Simulation summary

- Mg4S2SeTe (I-42m): SevenNet-l3i5 (machine-learned potential) (remark: without LO-TO splitting) top zone-centre optical mode 308 cm-1
- cubic boron phosphide: r²SCAN+D3(BJ)-ATM (remark: without LO-TO splitting) top zone-centre optical mode 826 cm-1; vs experimental value: highest zone-centre phonon = 794 cm⁻¹ (zinc blende, 300 K, Raman scattering)
- PdHfAg (P4/nmm): PBEsol (remark: doubtful: the average over energy may be far from the value at the Fermi level itself, and can even change the other way) electronic density of states near the Fermi level (within about 0.2 eV) 0.617 states/eV per atom
- ZrTiZnIn (P4mm): HSE06 atomic volume 18.7 Å³ per atom